Compound & Space group & System & Method & Remark & Magnetization M [μB/atom] & experimental value \\
\hline
Mn$_6$GeSi & No. 200 & - & HISS & doubtful: the result may owe much to the strain of another method's geometry & 2.81 & - \\
V$_5$MnRu$_6$ intermetallic & No. 65 & (010) surface plane, film thickness 6.3 Å & DFT (PBEsol) & not the ground state & 0.24 & - \\
MgMnTeSe & No. 25 & - & CAM-B3LYP & - & 1.25 & - \\
UBiTe & P4/nmm & - & DFT (PBEsol) & - & 0.87 & saturation moment per atom 0.7333 μB (single crystal, along c, 2 K, VSM magnetisation against field) \\
Fe$_2$CoNi$_2$ intermetallic & No. 166 & - & DFT (r2SCAN) & - & 1.76 & - \\
CdMn$_2$Br$_6$ (cadmium manganese bromide) & No. 162 & - & LAK & - & 1.11 & - \\
Mo$_2$VSe$_5$Te & No. 8 & freestanding sheet, 1 layer thick & r2SCAN+D3(BJ) & - & 0.11 & - \\
FePt$_4$ intermetallic & No. 87 & - & r2SCAN+rVV10 & - & 0.95 & - \\
Heusler Rh$_2$NiSn (110) & - & film thickness 8.6 Å & DFT (r2SCAN) & - & 0.43 & - \\
YMnGe (yttrium manganese germanide) & No. 129 & (101) surface plane, film thickness 10.3 Å & DFT (PBEsol) & - & 0.67 & - \\
Cr$_2$ZrS$_4$ (chromium zirconium sulfide) & - & thin (001)-oriented layer, slab thickness of about 11 Å, indexed in the ordered cell, S atoms nearest the surface replaced with Te & hybrid DFT (HSE06) & - & 0.46 & - \\
Cs$_2$NaTiF$_6$ (cesium sodium titanium fluoride) & No. 225 & (110) surface plane, film thickness 9.3 Å & DFT (PBEsol) & - & 0.10 & - \\
PuCl3 & P63/m & (0001) surface, 6.2 Å film & DFT (r2SCAN) & doubtful: the cell isn't fully relaxed & 1.25 & - \\
HCoOCl (11$\bar{2}$0) & No. 186 & film thickness 8.2 Å & r2SCAN+rVV10 & - & 0.75 & - \\
Ti$_3$Mn$_4$Cr intermetallic & No. 229 & - & PBEsol+SOC & doubtful & 0.12 & - \\
Fe$_4$ZnGa intermetallic & No. 12 & (100) surface plane, film thickness 14.0 Å & WC & - & 1.57 & - \\
MnPtAl intermetallic & No. 194 & (11$\bar{2}$0) surface plane, film thickness 6.4 Å & DFT (r2SCAN) & - & 1.38 & - \\
Co$_3$AgCu$_3$ intermetallic & No. 8 & - & DFT (PBEsol) & - & 0.69 & - \\
MnFeB3 & Cmcm & (001) surface, 7.4 Å film & DFT (PBEsol) & - & 0.61 & - \\
CsCuF$_3$ (cesium copper fluoride) & No. 127 & (101) surface plane, film thickness 6.7 Å & DFT (PBEsol) & - & 0.00 & - \\
Mn$_2$Ga$_2$Si (manganese gallium silicide) & No. 164 & (0001) surface plane, film thickness 5.0 Å & hybrid DFT (HSE06) & - & 1.52 & - \\
CoCrP$_2$ (cobalt chromium phosphide) & No. 11 & (010) surface plane, film thickness 6.1 Å & hybrid DFT (HSE06) & - & 0.57 & - \\
rhombohedral perovskite LaNiO$_3$ (11$\bar{2}$0) & - & film thickness 8.1 Å & HSEsol & - & 0.20 & - \\
NiPtO$_3$ (nickel platinum oxide) & No. 148 & (11$\bar{2}$0) surface plane, film thickness 5.1 Å & r2SCAN+rVV10 & not the ground state & 0.51 & - \\